Simulation summary

formula & space group & case & experiment & method & calculated band gap [eV] \\
\hline
Hf4C2NCl2 & P-3m1 & - & - & r2SCAN+rVV10 & 0.00 \\
Na3VS4 & I-43m, cubic & start: HSE06 & Na3VS4 (P-421c): optical gap = 2.1 eV (roughly, at an unstated temperature, by diffuse reflectance, on a powder) & GW (G0W0 from HSE06) & 2.42 \\
RbSCN & Cm & - & - & HSE06 hybrid DFT & 5.36 \\
CaCdGe2O6 & R3, rhombohedral & - & - & HSE06 hybrid DFT & 4.17 \\
BaMgAs2O7 & P-1, triclinic & - & - & HSE06 hybrid DFT & 5.29 \\
Li5Cu3Co2O10 & C2/m, monoclinic & - & - & r2SCAN+U & 0.26 \\
AcOBr & P4/nmm, tetragonal & - & - & GW (G0W0 from r2SCAN) & 6.28 \\
Cs2CaGeBr6 & Fm-3m & - & - & HSE06 hybrid DFT & 4.05 \\
YRuPO & P4/nmm & - & - & r2SCAN meta-GGA & 0.00 \\
PbGa2O4 & Ama2, orthorhombic & - & - & r2SCAN meta-GGA & 4.00 \\
mixed-valence perovskite CsAuBr3 & - & - & optical gap = 1.6 eV (distorted perovskite, optical reflectivity) & HSE06 hybrid DFT & 0.74 \\
ZnI2 & I-42d, tetragonal & - & ZnI2 (I41/acd): band gap = 4.75 eV & DD-r2SCANH with spin-orbit coupling & 4.54 \\
BiTaO4 & P-1 & - & band gap = 2.77 eV (powder, UV-visible diffuse reflectance) & HSE06 hybrid DFT & 4.20 \\
Rb2Ge2Se5 & Cmcm, orthorhombic & - & - & HSE06 hybrid DFT & 2.95 \\
laitakarite (Bi4Se2S) & - & - & - & HSE06 hybrid DFT & 0.00 \\
K3Cu3N2 & R-3m, rhombohedral & - & - & DD-r2SCANH with spin-orbit coupling & 2.60 \\